NiSbF (space group Pmmn); DFT-r2SCAN; volume per atom 14.7 Å3/atom
RbAuF₆ (space group R-3m); DFT-r2SCAN; volume per atom 16.5 Å3/atom
Ra₂MgMoO₆ (space group Fm-3m); DFT-r2SCAN; volume per atom 13.9 Å3/atom
CaPmCuSe₃ (space group P2₁/m); r2SCAN+rVV10; volume per atom 24.6 Å3/atom
Sr₅Zn₄Ga (space group P4/mmm); DFT-r2SCAN; volume per atom 29.3 Å3/atom
Ti₃Au₅ (space group P4/mmm); DFT-r2SCAN; volume per atom 17.0 Å3/atom
Rb2SnGe3O9 (space group P63/m); DFT-r2SCAN; volume per atom 15.5 Å3/atom [lab value: Rb2SnGe3O9 (P-3c1): volume 14.87 Å³/atom (diffraction)]
KLi₄Pd₃F₁₂ (space group Im-3); DFT-r2SCAN; volume per atom 11.1 Å3/atom
Ba2RhPaO6 (space group Fm-3m); DFT-r2SCAN; volume per atom 14.9 Å3/atom
Rb₂BaPbSb₂ (space group Pmc2₁); r2SCAN+rVV10; volume per atom 40.2 Å3/atom
TiRh₂Zn (space group Fm-3m); DFT-r2SCAN; volume per atom 13.8 Å3/atom
CaNi2Al (space group P63/mmc); DFT-r2SCAN; volume per atom 18.0 Å3/atom